DFT results

Sc2Si2S7 in P21/c / r2SCAN / calculated band gap E_g 1.53 eV
monoclinic CsBa2ReO6 in P21/c, no. 14 / HSE06 / calculated band gap E_g 3.37 eV
trigonal Zn2NCl in P-3m1, no. 164 / r2SCAN+D4 / calculated band gap E_g 0.49 eV; vs measured: Zn2NCl (Pna21): band gap = 3.21 eV
La2MnHfW6O24 in P1 / HSE06 / calculated band gap E_g 4.51 eV